{"formula": "spinel Sn3N4", "sg": "Fd-3m", "xc": "HSE06@PBE", "computed lowest direct band-gap energy E_dir [eV]": 1.548, "measured": "band gap 1.55 eV (γ, spinel)"}
{"formula": "AsSbSeTe2", "case": "isolated sheet", "xc": "r2SCAN", "remark": "doubtful", "ionization potential (IP) [eV]": 5.65}
{"formula": "AgAuCuSn", "sg": "P3m1", "xc": "r²SCAN+D3(BJ)", "density of states within about 0.2 eV of the Fermi energy [states/eV per atom]": 0.327}
{"formula": "ZrSiO4", "sg": "P-4m2", "xc": "rSCAN", "computed lowest direct band-gap energy E_dir [eV]": 3.102}
{"formula": "rock-salt TiN", "sg": "Fm-3m", "xc": "PBE+SOC", "mean atomic volume [A^3/atom]": 9.6, "measured": "volume 9.51 Å³/atom (diffraction)"}
{"formula": "tungsten(VI) oxide (WO3)", "sg": "P4/nmm", "case": "-4.5% biaxial strain parallel to (110), zero out-of-plane strain", "xc": "HSE06@PBE", "computed bandgap [eV]": 2.25, "measured": "WO3 (P21/c): band gap 2.7 eV (n-type)"}
{"formula": "pyrargyrite (silver thioantimonite)", "case": "external pressure of 1.5 GPa", "xc": "PBE", "lattice parameter a [Å]": 10.81, "lattice parameter c [Å]": 9.295, "crystallographic density Dx [g cm⁻³]": 5.735, "mean nearest-neighbor separation [Å]": 2.439, "minimum first-shell distance around S [Å]": 2.429, "distance from S to its farthest first-shell neighbor [Å]": 2.501, "measured": "Ag3SbS3 (pyrargyrite, R3c) at ambient pressure: a = 11.052, c = 8.718 Å, density 5.9 g/cm³"}
{"formula": "FeNi5", "sg": "P-3m1", "case": "external pressure of 8 GPa", "xc": "PBEsol", "magnetic moment [μ_B/atom]": 0.95}
{"formula": "Nb4S6SeTe", "sg": "P3m1", "xc": "GFN1-xTB (tight binding)", "density of states within about 0.4 eV of the Fermi energy [states/eV per atom]": 1.036}
{"formula": "cubic BaTiO3", "sg": "Pm-3m", "xc": "r2SCAN", "remark": "without LO-TO splitting", "maximum zone-center phonon frequency (no LO-TO splitting) [cm-1]": 472, "measured": "BaTiO3 (P4mm): highest zone-centre phonon 519 cm⁻¹ (polycrystal, Raman)"}
{"formula": "Li2EuNb2O7", "sg": "Cmcm", "xc": "PBE+U", "mean atomic volume [A^3/atom]": 12.2}
{"formula": "ScTi3N4", "sg": "Pm-3m", "xc": "rSCAN", "remark": "doubtful: it includes the strain energy of another functional's geometry", "enthalpy of formation [eV/atom]": -2.01}
{"formula": "B2NAs", "sg": "P-4m2", "case": "-1.5% uniaxial strain along [001]", "xc": "rVV10", "remark": "doubtful: the gap is so narrow that the bands may be crossed or inverted", "computed lowest direct band-gap energy E_dir [eV]": 0.091}
{"formula": "LiBeAs", "sg": "P4/nmm", "case": "(110) in-plane biaxial strain of +0.75%", "xc": "HSE06@PBE", "computed lowest direct band-gap energy E_dir [eV]": 1.949}
{"formula": "Mg2HgSn2S5", "sg": "I4/mmm", "xc": "SevenNet-0 (machine-learned potential)", "remark": "without LO-TO splitting", "maximum zone-center phonon frequency (no LO-TO splitting) [cm-1]": 302}
{"formula": "InGa2PAs2", "sg": "P3m1", "xc": "PBE+D3", "mean atomic volume [A^3/atom]": 24.3}